Simulation summary

When Ba6V2W2O17 [R-3m] is calculated with r2SCAN, the volume per atom is 15.4 Å3/atom.

When LiCdP7 [P321] is calculated with r2SCAN, the volume per atom is 28.0 Å3/atom.

We ran r2SCAN on LaMn4Sn2 [No. 129] and found that its volume per atom is 21.4 Å3/atom.

In the lab, Cu3Sn (Cmcm) shows a volume of 14.29 Å³/atom (293 K, diffraction). When Cu3Sn [No. 221] is calculated with r2SCAN, the volume per atom is 14.0 Å3/atom.

When Sb2Sc4Si [No. 140] is calculated with PBE, the volume per atom is 22.9 Å3/atom.

We ran r2SCAN+U on LuO4U [No. 166] and found that its volume per atom is 12.5 Å3/atom.

We ran r2SCAN on KPt2Si [No. 123] (spin polarization neglected) and found that its volume per atom is 22.1 Å3/atom.

We ran HSE06 on CaAg2O2 [P41212] and found that its volume per atom is 17.5 Å3/atom.

When FeSbTe [No. 14] is calculated with r2SCAN, the volume per atom is 21.4 Å3/atom.

In experiments on KAg3Te2 (C2/m), the volume is 27.66 Å³/atom (diffraction). When KAg3Te2 [C2/m] is calculated with HSEsol, the volume per atom is 27.2 Å3/atom.

When MnClF2 [I4/mcm] is calculated with r2SCAN+U+rVV10, the volume per atom is 16.8 Å3/atom.

When O8TlV3 (P21/m) is measured, the volume is 13.55 Å³/atom (diffraction). When O8TlV3 [No. 11] is calculated with r2SCAN, the volume per atom is 13.7 Å3/atom.